Calculated properties

Formula, Space group, System, Theory, Remark, Result, measured
indium monoselenide (InSe), "Pnnm, no. 58", "(010) facet, 11.1 Å thick film", DFT (PBE), -, surface energy 0.53 J/m², -
rutile tungsten dioxide, -, "(100) facet, 10.0 Å thick film", revPBE, -, work function 5.64 eV, WO2 (P21/c): work function = 4.95 eV
Sn3C2Ge, P3m1, "(11-20) surface, 5.7 Å film", r2SCAN meta-GGA, -, work function 4.36 eV, -
Nb1 S4 Sn1, "P2/m, no. 10", -, PBE+D3(BJ), -, formation energy -0.76 eV per atom, -
hcp Ge, P63/mmc, "(0001) surface, 5.0 Å film", DFT-LDA, -, calculated band gap 0.00 eV, -
Ge1 Hf1 O8 Ti1 Zr1, "Pm, no. 6", -, GW (G₀W₀@PBE), -, calculated band gap 3.56 eV, -
lanthana (La₂O₃), "C2/m, no. 12", "Cl_O (12-fold site), -4.5% biaxial strain in the (112̄0) plane, 1/15 doping", PBEsol+D3, doubtful: it includes the strain energy of another functional's geometry, substitution energy 3.70 eV, -
moganite (SiO2), C2/c, "(001) surface, 10.3 Å film", r2SCAN meta-GGA, -, mean distance to the nearest neighbour 1.577 Å; distance between the film's outermost nuclei 9.047 Å; shortest distance between two atoms 1.528 Å, -
Fe1 Pd3, "Pmmn, no. 59", "(100) facet, 6.7 Å thick film", DFT (PBE), -, calculated band gap 0.00 eV, "bulk Fe1 Pd3 (Pm-3m): band gap = 0 eV (a metal, no gap)"
WGeSi, -, "(100) film, about 8 Å thick, with Ti for the outermost Ge", DFT (PBE), -, mean distance to the nearest neighbour 2.603 Å; height between the outermost atoms 6.743 Å; distance from a replaced site to the nearest atom of the rest of the film 2.662 Å, -
CuPt-ordered In₀.₅Ga₀.₅P, -, "(112̄0) facet, 6.1 Å thick film", DFT (PBE), -, mean distance to the nearest neighbour 2.412 Å; distance between the film's outermost nuclei 4.660 Å; shortest distance between two atoms 2.344 Å, -
ordered Ta₀.₅Nb₀.₅VSe₅, "Cm, no. 8", -, r²SCAN+rVV10, doubtful: it includes the strain energy of another functional's geometry, energy of mixing from TaVSe5 and NbVSe5 in the Pm structure -0.359 meV/atom, -
As4 Cd1 Ga4 Se1, "Cm, no. 8", "neutral Cd_Ga (site 1 of 4), calculated in a cell of 30 atoms", DFT (PBE), doubtful, net spin moment of the cell 0.005 μB; largest spin moment on one atom 0.000 μB, -
ordered GaAs₀.₅Sb₀.₅, "P3m1, no. 156", "(112̄0) facet, 4.2 Å thick film", MACE-MPA-0 (machine-learned potential), -, surface energy 0.39 J/m², -
ordered Li₂Mg₀.₅Zn₀.₅Si₀.₅Ge₀.₅O₄, "Pm, no. 6", -, vdW-DF, -, formation energy -2.44 eV per atom, -
Ta₃AlC₂ MAX phase, -, -, DFT (PBEsol), -, lattice constant a 3.076 Å; lattice constant c 19.14 Å, "a = 3.09, c = 19.135 Å (293 K, diffraction)"
Ru2PtAg, P3m1, "Au substituting for Ru (site 5 of 6), 5.56% Au", r2SCAN meta-GGA, -, lattice constant a 2.747 Å; lattice constant c 27.47 Å; mean distance from the doped site to its 12 nearest neighbours 2.753 Å; change in volume per atom 0.660 %, -
Cd3Hg2SeTe4, I-4m2, "(100) surface, 4.6 Å film", r2SCAN meta-GGA, -, calculated smallest direct gap 1.743 eV, -
Ba2 O6 Sn1 Ti1, "Fm3̄m, no. 225", "Fe_Ti, substitution level 1/4", DFT (PBEsol), -, largest spin moment on one atom 3.163 μB, -
Ga2NbSbO8, Cm, "Sn substituting for Ga (site 2 of 2), 1 in 8", r2SCAN meta-GGA, -, calculated widest gap near the Fermi level 2.554 eV; calculated gap between filled and empty levels 0.000 eV, -
vacancy-ordered double perovskite cesium hexachlorotellurate, -, "(111) facet, 18.7 Å thick film", DFT (PBE), -, mean distance to the nearest neighbour 2.830 Å; distance between the film's outermost nuclei 15.53 Å; shortest distance between two atoms 2.555 Å, -
MnP-type PdSi, Pnma, "(010) surface, 3.4 Å film", DFT (PBE), -, density of states within about 0.2 eV of the Fermi level 0.457 states/eV per atom, -
Nb1 O5 V1, "Cm, no. 8", "(010) facet, 9.2 Å thick film", DFT (PBE), doubtful: it includes the strain energy of another functional's geometry, surface energy 0.52 J/m², -
3R-molybdenum diselenide, -, "free-standing 2D crystal, 1L nanosheet", PBE+D3(BJ), doubtful, electron effective mass 0.58 electron masses, -
Bi1 Cd1 I1 S2, "C2/m, no. 12", -, r²SCAN+rVV10, doubtful: it includes the strain energy of another functional's geometry, formation energy -0.71 eV per atom, -
Hf3S5Te, R3, "sheet, 1 layer", PBE+D3(BJ), -, formation energy -1.45 eV per atom, -
Se6 Sn2 Ti1, "P3̄m1, no. 164", "Sb_Sn, substitution level 1/8", PET-OMat-S (machine-learned potential), doubtful: it includes the strain energy of another functional's geometry, substitution energy 0.65 eV, -
Au1 Cu1 In2, "P3̄m1, no. 164", "(101̄0) facet, 3.6 Å thick film", DFT (PBEsol), doubtful, density of states within about 0.2 eV of the Fermi level 0.593 states/eV per atom, -
rock-salt titanium mononitride, "Fm3̄m, no. 225", "(110) facet, 7.5 Å thick film", BLYP, doubtful: it includes the strain energy of another functional's geometry, surface energy 2.30 J/m², -
NbB2, Cmmm, -, AM05, -, density of states within about 0.4 eV of the Fermi level 0.323 states/eV per atom, -
ordered Mg₀.₈Zn₀.₂O, -, "(100)-cut slab, ~9 Å thick ({211} of the parent cubic lattice), outermost Mg replaced by Cu", DFT (PBEsol), -, work function 6.01 eV, -
Co1 Cu1 V1, "Imm2, no. 44", -, DFT (PBEsol), -, volume 11.2 Å³ per atom, -